Calculated properties

Measurements on Na7Co2O6 (C2/c) find a volume of 14.47 Å³/atom (diffraction). According to rev-vdW-DF2, Na7Co2O6 (C2/c) has an atomic volume of 14.3 Å³ per atom. At the r2SCAN0 level, FeGe(OH)₆ (P1, #1) shows a heat of formation of -1.38 eV atom⁻¹.